Calculated properties

LiAuB$_{2}$C$_{2}$ (#44) by SCAN (remark: doubtful: it includes the strain energy of another functional's geometry) → formation energy from the elements 0.00 eV/atom
halite (NaCl), external pressure of 3 GPa by PET-OMat-S+D3(BJ) (machine-learned potential) → volume 19.8 Å³ per atom; vs measured: NaCl (Fm-3m) at ambient pressure: volume 22.42 Å³/atom (295 K, diffraction)
TaGaP (P-62m), +1.5% uniaxial strain along [0001] by DFT-PBEsol → volume 15.5 Å³ per atom
SrMgF$_{4}$ (#36), +1% (001) biaxial strain by DFT-PBE → largest Sr–ligand distance in the first coordination shell 2.977 Å, strain component in the direction normal to (001) -0.958 %
hieratite (K$_{2}$SiF$_{6}$), +3% biaxial (001) strain at constant perpendicular cell length by DFT-PBE → ε(0) 8.5
YScGaN$_{3}$ (#44), external pressure of 5 GPa by DFT (LDA) → directionally averaged hole effective mass (harmonic mean) 0.523 mₑ
GaAlNAs (#156), constrained to the GaAlNP lattice by DFT-PBEsol → mean density of states in a window of roughly ±0.2 eV centred on E$_{F}$ 0.079 states/eV per atom
Ti2Ta2Si3Ge (Pmm2), +1.2% biaxial strain in the (001) plane by DFT-PBEsol → unit-cell parameter a 3.509 Å, unit-cell parameter b 7.733 Å, c-axis lattice parameter 4.555 Å, ρ$_{calc}$ 8.257 g/cm3, ⟨d$_{NN}$⟩ 2.597 Å, shortest center-to-vertex distance in the Si coordination polyhedron 2.573 Å
Ta$_{5}$N$_{6}$ (#193), -1% (0001) biaxial strain by DFT-PBEsol → volume 10.8 Å³ per atom; vs measured: unstrained Ta5N6 (P63/mcm): volume 10.92 Å³/atom (diffraction)
Ti3C2Ge (P63/mmc), +1.5% biaxial strain in the (0001) plane, other dimensions held by MACE-MPA-0 (machine-learned potential) (remark: without LO-TO splitting) → maximum zone-center phonon frequency (no LO-TO splitting) 650 cm^-1; vs measured: unstrained Ti3C2Ge (P63/mmc): highest zone-centre phonon 664 cm⁻¹ (highest Raman-active mode, A1g, Raman spectroscopy)
CoCu (#187) by SevenNet-0 (machine-learned potential) → Hill shear modulus 48.11 GPa, aggregate Young's modulus Y (VRH) 129.8 GPa, second-order elastic constant C$_{11}$ 226.9 GPa, second-order elastic constant C$_{12}$ 132.0 GPa, second-order elastic constant C$_{13}$ 85.81 GPa, second-order elastic constant C$_{33}$ 231.3 GPa
HfNbSe$_{4}$, isolated sheet, uniaxial strain of +0.5% in the sheet plane, transverse to the shortest primitive vector by WC → E$_{strain}$ 0.217 meV/atom, uniaxial stress (tension positive) 0.369 N/m
tetragonal SiS$_{2}$ by DFT-r2SCAN → ε(0) 7.1
theta-Al2O3 (C2/m) by DFT (LDA) → calculated direct band gap 5.187 eV; vs measured: Al2O3 (sapphire, R-3c): band gap 9.0 eV
SnSi$_{3}$C$_{4}$ (#156), +0.75% (0001) biaxial strain by HSE06@PBE → calculated direct band gap 3.623 eV
PtMoSe$_{4}$ (#156) by DFT-PBEsol (remark: doubtful: it includes the strain energy of another functional's geometry) → formation energy from the elements -0.31 eV/atom
WMoO6 (P4mm) by MACE-MPA-0 (machine-learned potential) → volume 14.6 Å³ per atom
Na2NiTiO4 (P2/m), +1.5% biaxial strain in the (100) plane, other dimensions held by PBEsol+U → net spin moment 0.25 μ_B/atom
Nb$_{6}$CN$_{5}$ (#12) by PET-OMAD-S (machine-learned potential) → formation energy from the elements -1.13 eV/atom
Hf$_{5}$ZrN$_{6}$ (#10), uniaxially strained by +1% along [010] by DFT (LDA) → mean density of states in a window of roughly ±0.4 eV centred on E$_{F}$ 0.296 states/eV per atom
InAlO$_{3}$ (#194), +2% (0001) biaxial strain by MACE-MPA-0 (machine-learned potential) → E$_{strain}$ 8.091 meV/atom, average in-plane stress (σ$_{xx}$ + σ$_{yy}$)/2 (tensile > 0) 5.540 GPa
CdHg$_{3}$Br$_{8}$ (#111), +2% (001) biaxial strain by PBE+D3(BJ) → calculated direct band gap 1.438 eV
PbCl$_{2}$, isolated sheet by HSE06@PBE → calculated band-gap energy 4.00 eV
CdMg2O6W (Imm2, orthorhombic) by DFT-r2SCAN (remark: doubtful) → directionally averaged hole effective mass (harmonic mean) 1.242 mₑ
TaNbC$_{2}$ (#123), +2% biaxial (110) strain at constant perpendicular cell length by optB88-vdW → mean density of states in a window of roughly ±0.2 eV centred on E$_{F}$ 0.352 states/eV per atom, average v$_{F}$ 8.301 10⁵ m/s
WRu2Al (Fm-3m) by MACE-MPA-0 (machine-learned potential) → Hill shear modulus 84.44 GPa, aggregate Young's modulus Y (VRH) 231.6 GPa, second-order elastic constant C$_{11}$ 355.4 GPa, second-order elastic constant C$_{12}$ 272.5 GPa, second-order elastic constant C$_{44}$ 135.4 GPa, Hill-averaged Poisson ratio 0.371
HfNbCSi (R3m) by DFT-PBE → mean density of states in a window of roughly ±0.2 eV centred on E$_{F}$ 0.693 states/eV per atom, average v$_{F}$ 3.468 10⁵ m/s
cotunnite-type PbF$_{2}$, -1% (010) biaxial strain by DFT-PBEsol → wavenumber of the lowest-lying optical phonon at the Brillouin zone centre (negative if imaginary) 21.82 cm^-1, average high-frequency dielectric constant 3.736, isotropically averaged refractive index n(λ → ∞) 1.933; vs measured: unstrained PbF2 (9-coordinated Pb, Pnma): refractive index 1.847 (at 589 nm, mean over crystal directions if anisotropic); unstrained PbF2 (phase not stated): electronic permittivity 3.08
Co$_{2}$InSb (#4) by DFT-r2SCAN (remark: doubtful: it includes the strain energy of another functional's geometry) → formation energy from the elements 0.30 eV/atom
Sr2NiTeO6 (I4/m), +1% uniaxial strain along [001] by DFT-PBE (remark: not the ground state) → calculated band-gap energy 0.43 eV; vs measured: unstrained Sr2NiTeO6 (C2/m): band gap 3.97 eV (powder, diffuse reflectance)
ThBi2 (P4/nmm), at 4 GPa by DFT-PBEsol → volume 29.4 Å³ per atom; vs measured: ThBi2 (P4/nmm) at ambient pressure: volume 31.27 Å³/atom (diffraction)
pyrite-type ZnSe$_{2}$ (#205), -3% strain along [110], no Poisson relaxation by DFT-PBEsol → conduction-band effective mass 0.48 mₑ